First-principles data

Within Stillinger-Weber (force field), HgZn4S2Te3 (space group R3m) ((0001) in-plane biaxial strain of +0.5%) is found to have an elastic strain energy of 0.591 meV atom⁻¹ and a mean biaxial stress (tension positive) of 0.724 GPa. Within HSE, Au3BiO6 (space group Cmmm) (on the lattice of Cu3BiO6) is found to have a density of electronic states g(E) within roughly 0.2 eV on either side of the Fermi level of 0.244 states/eV per atom. Within GGA-PBEsol, FeRh2Al3 (space group P4/mmm) is found to have a mean atomic volume of 12.5 Å³ per atom. AuGeSb (space group P213) was studied in GGA-PBEsol, where its mean atomic volume equals 21.8 Å³ per atom. Within r²SCAN, TiTaFeCo (space group F-43m) is found to have a density of electronic states g(E) within roughly 0.2 eV on either side of the Fermi level of 0.601 states/eV per atom, an avg. Fermi velocity v_F of 3.357 10⁵ m/s, a DOS spin polarization near E_F of 61.70 %, a VRH shear modulus G of 85.85 GPa, a polycrystalline Young's modulus (Hill) of 223.0 GPa and a C11 of 307.7 GPa. RbCN (space group Pmmn) was studied in LDA, where its average electron effective mass equals 1.05 mₑ. Within RPA@r2SCAN, Cr3Ge (space group Pm-3n) is found to have a formation energy of -0.14 eV atom⁻¹. Within DD-PBE0, KLa2NbO6 (space group R3) is found to have a theoretical band gap of 5.96 eV. CaLaNi2Pb2 (space group P-3m1) was studied in r²SCAN, where its density of electronic states g(E) within roughly 0.2 eV on either side of the Fermi level equals 0.779 states/eV per atom. Mn2O3 (space group R-3) was studied in GGA-PBEsol (remark: without LO-TO splitting), where its ω_max(Γ) equals 582 1/cm. ZnCdTe2 (space group R3m) was studied in GGA-PBEsol, where its harmonic mean of the directional hole effective masses equals 0.159 mₑ. Within HSE, chalcopyrite AgGaS2 (space group I-42d) (+1.6% biaxial strain in the (100) plane, other dimensions held) is found to have a theoretical band gap of 2.18 eV. Measurements on unstrained AgGaS2 (I-42d) find a band gap of 2.62 eV (298 K). TaAu5 (space group Cmmm) was studied in r²SCAN, where its density of electronic states g(E) within roughly 0.2 eV on either side of the Fermi level equals 0.658 states/eV per atom, its VRH shear modulus G equals 30.02 GPa, its polycrystalline Young's modulus (Hill) equals 84.97 GPa, its ν_VRH equals 0.415, its polycrystalline longitudinal sound velocity equals 3.359 km/s and its polycrystalline shear wave velocity equals 1.278 km/s. V4N (space group Pm-3m) ((110) in-plane biaxial strain of +1%) was studied in PBEsol+DMFT, where its maximum long-time d-shell magnetic moment in the paramagnetic phase equals 0.434 Bohr magnetons, its largest instantaneous d-electron local moment equals 2.009 Bohr magnetons and its effective mass enhancement equals 1.402. CoNi2Li (space group P4/mmm) was studied in WC, where its formation energy equals 0.05 eV atom⁻¹. Within SOGGA, VRe (space group Pm-3m) is found to have a theoretical band gap of 0.00 eV. Ag4SbBi (space group F-43m) was studied in r2SCAN+SOC, where its density of electronic states g(E) within roughly 0.2 eV on either side of the Fermi level equals 0.339 states/eV per atom. Within BLYP, Mg5ZnSe3Te3 (space group P3m1) ((11-20) in-plane biaxial strain of -1.5%) is found to have a mean atomic volume of 30.9 Å³ per atom. Within r2SCAN+D3(BJ), C6H11NO2 (space group P-1) is found to have a theoretical band gap of 5.36 eV. Within r²SCAN, Fe5Ga (space group C2/m) (ferromagnetic) is found to have a mean atomic volume of 12.0 Å³ per atom. NbVN2 (space group Pmm2) was studied in GGA-PBEsol (remark: without LO-TO splitting), where its ω_max(Γ) equals 632 1/cm. C16H30Si2 (space group P-1) (external pressure of 1 GPa) was studied in rVV10 (remark: doubtful), where its average electron effective mass equals 4.61 mₑ. Within r2SCAN+D3(BJ), hcp Kr is found to have a cell parameter a of 4.026 angstrom, a cell parameter along the c axis of 6.576 angstrom, a calculated density of 3.015 g/cc and a mean NN distance of 4.026 angstrom. When Kr (fcc, Fm-3m) is measured, the density is 2.826 g/cm³ (solid). Within r²SCAN, Ti3TaMn4 (space group Fmmm) is found to have a calculated density of 8.502 g/cc, a mean NN distance of 2.577 angstrom, a cell parameter a of 5.968 angstrom, a b-axis lattice constant of 8.451 angstrom and a cell parameter along the c axis of 16.86 angstrom. SrCl2 (space group R-3m) was studied in r2SCAN+D3(BJ), where its C33 equals 16.33 GPa, its C44 equals 6.91 GPa and its ν_VRH equals 0.313. When SrCl2 (Fm-3m) is measured, the Poisson's ratio is 0.292. Ba4Hf3O10 (space group I4/mmm) (-3% uniaxial deformation along [001]) was studied in GGA-PBEsol (remark: doubtful: two programs disagree under PBEsol), where its elastic strain energy equals 11.17 meV atom⁻¹. GeSe2 (space group P21/c) was studied in HSE06+D3, where its calculated density equals 4.320 g/cc, its mean NN distance equals 2.362 angstrom, its cell parameter a equals 6.400 angstrom, its b-axis lattice constant equals 17.80 angstrom, its cell parameter along the c axis equals 6.343 angstrom and its β (conventional cell) equals 101.1 °. As measured, GeSe2 (amorphous) has a density of 4.22 g/cm³. Within HSE, NbPt (space group Pm-3m) is found to have a density of electronic states g(E) within roughly 0.2 eV on either side of the Fermi level of 1.035 states/eV per atom and an avg. Fermi velocity v_F of 5.670 10⁵ m/s. V5CuC2 (space group Immm) was studied in PET-MAD-S 1.6 (machine-learned potential), where its incompressibility equals 205 GPa. Within MACE-MPA-0 (machine-learned potential), SbScO3 (space group R3m) is found to have a frequency of the lowest Γ-point optical mode (negative values denote imaginary frequencies) of 182.6 1/cm. CsCl-type YSb (space group Pm-3m) was studied in vdW-DF-cx, where its mean atomic volume equals 26.9 Å³ per atom. As measured, YSb (Fm-3m) has a volume of 29.28 Å³/atom (diffraction). Within HISS, SrCr2NiF8 (space group Cmmm) (remark: doubtful) is found to have a theoretical band gap of 1.51 eV.